Sc3NiZn2 (P2/m)
functional: HISS
density of states within about 0.4 eV of the Fermi level: 0.494 states/eV per atom

ScHf2B6 (P-31m), neutral Sc-on-Hf antisite, 27-atom cell, from the pure elements
functional: DFT-LDA
remark: doubtful: it includes the strain energy of another functional's geometry
formation energy: 0.62 eV

V5Ga3 (I-4m2)
functional: PET-OMAD-S (machine-learned potential)
bulk modulus: 156 GPa

BaPdO3 (C2/m)
functional: MACE-MPA-0+D3(BJ) (machine-learned potential)
bulk modulus: 69 GPa

KHfO3 (C2/m), V_{O} (q = 0) center (3-fold site), 40-atom cell
functional: HISS
calculated widest gap near the Fermi level: 3.005 eV
calculated gap between filled and empty levels: 3.005 eV

Pb8Se3Te5 (P-4m2), Te_{i} (q = 0) center, 32-atom cell, from the pure elements
functional: r²SCAN
formation energy: 1.71 eV

HfNb5C4 (P-1), Nb_{i} (q = 0) center, 30-atom cell
functional: r²SCAN+SOC
density of states within about 0.4 eV of the Fermi level: 0.398 states/eV per atom

Zn2ZrTi2SnO10 (Cm)
functional: HSE
mean distance from Ti to its 6 nearest neighbours: 1.987 Å
mean distance from Sn to its 6 nearest neighbours: 2.052 Å

Ti2MoPd (P4/mmm), Re substituting for Mo, 1 in 8
functional: SevenNet-l3i5 (machine-learned potential)
substitution energy: -0.55 eV

BiGaSe3(010) (P2_1/m), 11.7 Å film
functional: GGA-PBEsol
ionization potential: 5.42 eV

rhombohedral BiFeO3, Sc_{Fe} center, 1 in 8
functional: HSE
calculated widest gap near the Fermi level: 3.490 eV
calculated gap between filled and empty levels: 3.490 eV
net spin moment of the cell: 5 μB
largest spin moment on one atom: 4.080 μB

La10Ge3As3 (P-62m)
functional: r²SCAN+rVV10+SOC
density of states within about 0.4 eV of the Fermi level: 0.915 states/eV per atom

BaGeP2 (I-42d)
functional: MACE-MPA-0 (machine-learned potential)
volume: 26.6 Å³ per atom

AgCu3Zn4 (P4/mmm), Ga_{Cu} center (site 3 of 3), 1 in 12
functional: r²SCAN
substitution energy: 0.39 eV

ScZrRuAg (P4mm), Sc_{Zr} (q = 0) center, 32-atom cell, from the pure elements
functional: r²SCAN
formation energy: -0.46 eV

Ga9TeSe5S3 (P31m), close pair
functional: HSE06+D3
lattice constant a: 6.472 Å
lattice constant c: 24.43 Å
shortest distance between the two Te atoms: 3.737 Å

Ta3MnGa2C2 (P3m1)
functional: GGA-PBEsol
lattice constant a: 6.124 Å
lattice constant c: 13.01 Å

wurtzite-derived Zn2PN3, Pb_{Zn} center, 1 in 12
functional: TM
calculated widest gap near the Fermi level: 1.751 eV
calculated gap between filled and empty levels: 1.751 eV
lab value: Zn2PN3 (Cmc21): optical gap = 3.7 eV (at an unstated temperature, by diffuse reflectance spectroscopy, on a powder)

WSeS (P-6m2), V_{S} (q = 0) center, 24-atom cell, from the pure elements
functional: rev-vdW-DF2
formation energy: 3.67 eV

In2GaAlAs4 (P-4m2), neutral Ga vacancy, 32-atom cell, from the pure elements
functional: PET-OMAD-S (machine-learned potential)
formation energy: 2.97 eV

SrCu3Ge2(100) (C2/m), 21.3 Å film
functional: HSE
work function: 3.85 eV

Nb2Ni3Al (P63/mmc)
functional: r²SCAN
density: 8.094 g/cm³
mean distance to the nearest neighbour: 2.502 Å
lattice constant a: 4.887 Å
lattice constant c: 7.714 Å
mean distance from Ni to its 12 nearest neighbours: 2.626 Å

K2Ag2ZrTe4 (C2)
functional: r²SCAN+rVV10
calculated widest gap near the Fermi level: 1.456 eV
calculated gap between filled and empty levels: 1.456 eV

Hf2SiAsTe2 (P-4m2)
functional: rVV10
bulk modulus: 48 GPa